Simulation summary

ordered Sn0.125Ge0.125Si0.75 in Pmm2; ωB97X; theoretical lowest direct band-gap energy E_dir 5.229 eV
Pd3In in Pm-3m, +1.5% biaxial strain in the (111) plane, other dimensions held; r²SCAN; softest optical mode frequency at q = 0 (negative if unstable) 108.4 1/cm
Ga2AlPAs2 in I-4m2; BEEF-vdW; cell volume per atom 22.9 Å^3/atom
NiPt5Co2 in I4/mmm; vdW-DF-cx (remark: doubtful: it includes the strain energy of another functional's geometry); formation energy -0.04 eV/atom
TaFeRh2 in P4/mmm; HSE (remark: doubtful); bulk modulus 237 GPa
Hf2TaNb3N6 in R32; HSE; theoretical energy gap 0.00 eV
Al6PAs5 in P-4m2; r²SCAN; softest optical mode frequency at q = 0 (negative if unstable) 69.43 1/cm; isotropic average of the lattice thermal conductivity tensor at room temperature 57.65 W m-1 K-1; 300 K lattice thermal conductivity (LTC) transverse to the c axis 66.01 W m-1 K-1; lattice contribution to the c-axis thermal conductivity at room temperature 40.92 W m-1 K-1; Tr(κ_L)/3 at room temperature with zero isotopic mass variance 57.65 W m-1 K-1
TiWGe in P4/nmm; mBEEF; formation energy 0.01 eV/atom
SrPdSn3 in I4mm; PET-OMat-S (machine-learned potential); cell volume per atom 27.1 Å^3/atom; vs observed: volume = 25.77 Å³/atom (diffraction)
alpha-lithia, +0.5% uniaxial strain along [001]; GGA-PBEsol (remark: without LO-TO splitting); top zone-centre optical mode 540 1/cm; vs observed: unstrained Li2O (antifluorite, Fm-3m): highest zone-centre phonon = 520 cm⁻¹ (powder, Raman spectroscopy)
RbCsSc2Se4 in P-6m2, on the lattice of RbCsSc2S4; G0W0+BSE; binding energy E_b of the lowest-energy direct exciton 0.366 eV; first bright exciton energy E_X 3.007 eV; index of refraction at 589 nm (excitons included) 2.791
MgZn5O6 in P3m1; GGA-PBEsol (remark: without LO-TO splitting); top zone-centre optical mode 597 1/cm
InAl4PAs4 in R3m; GGA-PBEsol; formation energy -0.39 eV/atom
ordered Al0.5In0.5Te in P4/mmm; HSE; average DOS within approximately ±0.4 eV of the Fermi level 0.367 states/eV per atom; maximum zone-centre vibrational frequency of the computational cell 148.7 1/cm; enthalpy of mixing ΔH_mix from the Fm-3m end members InTe and AlTe 42.40 meV/atom
LiMgSc2Pt2 in P-1; GGA-PBEsol; theoretical energy gap 0.00 eV
Cs2SrH4 in I4/mmm; HSE; theoretical energy gap 3.85 eV
Ca2Au2AsBi in P3m1; r²SCAN; formation energy -0.83 eV/atom
W2O2I5Br3 in P1; r²SCAN (remark: doubtful: it includes the strain energy of another functional's geometry); enthalpy of mixing ΔH_mix from the I4 end members WOBr4 and WOI4 2.744 meV/atom
orthorhombic lanthanum gallate in Pnma, -0.75% biaxial strain in the (001) plane; HSE; theoretical energy gap 5.47 eV; vs observed: unstrained LaGaO3 (orthorhombic perovskite, Pnma): band gap = 4.4 eV
vanadium sesquisulfide in R-3c; HSE; average DOS within approximately ±0.2 eV of the Fermi level 0.215 states/eV per atom
Nb2CrMn in Fm-3m, -2% uniaxial strain along [001]; HSE (remark: without LO-TO splitting); top zone-centre optical mode 297 1/cm
Ba5SSe4 in Immm, +1.6% uniaxial strain along [010]; HSE; theoretical lowest direct band-gap energy E_dir 2.996 eV
HfSeH2 in R3m; optB88-vdW; cell volume per atom 12.1 Å^3/atom
ZnHfO3 in Amm2; r²SCAN; formation energy -2.54 eV/atom